Computed values

With r²SCAN+rVV10, we obtain for TiNb2 (space group Fmmm) a volume per atom of 17.6 Å³ per atom. Calculations on Co3RhO6 (space group R3) with r²SCAN yield a volume per atom of 8.9 Å³ per atom. With r²SCAN+rVV10, we obtain for InGaHf2N2Cl2 (space group P-3) a volume per atom of 18.9 Å³ per atom. With r²SCAN, we obtain for NiB12 (space group R-3m) a volume per atom of 7.1 Å³ per atom. With r²SCAN, we obtain for La3GaO6 (space group Cmc21) a volume per atom of 15.8 Å³ per atom. With r²SCAN, we obtain for SrLuNiH5 (space group P21/m) a volume per atom of 10.8 Å³ per atom. Calculations on Li3CaMgGe4 (space group Amm2) with r²SCAN yield a volume per atom of 19.6 Å³ per atom. Experiment gives Ti5O9 (P-1) a volume of 10.61 Å³/atom (diffraction). With r²SCAN, we obtain for Ti5O9 (space group C2/m) a volume per atom of 11.0 Å³ per atom. With r²SCAN+rVV10, we obtain for AgGaGeSe4 (space group I-4) a volume per atom of 24.8 Å³ per atom. In the lab, GeTe (Fm-3m) shows a volume of 26.81 Å³/atom (diffraction). Calculations on GeTe (space group P63mc) (no spin) with r²SCAN+rVV10 yield a volume per atom of 29.2 Å³ per atom. With r²SCAN, we obtain for Cu9Al3Si (space group P-43m) a volume per atom of 12.3 Å³ per atom. Experiment gives ZrPtGe (Pnma) a volume of 16.91 Å³/atom (295 K, diffraction). Calculations on ZrPtGe (space group P63mc) with r²SCAN yield a volume per atom of 19.0 Å³ per atom. Calculations on GeTaS3 (space group Pnma) with r²SCAN yield a volume per atom of 22.0 Å³ per atom. Calculations on Mg2Mn(CN2)3 (space group P63/mcm) with r²SCAN yield a volume per atom of 11.0 Å³ per atom. Calculations on Cs3SrSiS4Br (space group P21/c) with r²SCAN yield a volume per atom of 34.1 Å³ per atom. Calculations on Sn2TaSe2 (space group P63/mmc) with rev-vdW-DF2 yield a volume per atom of 24.4 Å³ per atom. Calculations on Ba3Al2HfO8 (space group P-3m1) with r²SCAN yield a volume per atom of 15.1 Å³ per atom. When MgMn2O4 (I41/amd) is measured, the volume is 10.88 Å³/atom (diffraction). With r²SCAN+U, we obtain for MgMn2O4 (space group I41/amd) a volume per atom of 10.9 Å³ per atom. Calculations on MoAlGe (space group P3212) with r²SCAN yield a volume per atom of 14.9 Å³ per atom. Calculations on Mg3AuGa3 (space group C2/m) with r²SCAN yield a volume per atom of 18.9 Å³ per atom. With r²SCAN+rVV10, we obtain for MgCd2As2 (space group I41/acd) a volume per atom of 24.7 Å³ per atom. Calculations on Ca2CuNi2V3O12 (space group P21/c) with r²SCAN+U yield a volume per atom of 12.5 Å³ per atom. Calculations on K3Na2AlGe2S8 (space group C2) with r²SCAN yield a volume per atom of 27.4 Å³ per atom. With r²SCAN, we obtain for Ba4AgHgGeSb (space group R3m) a volume per atom of 35.3 Å³ per atom.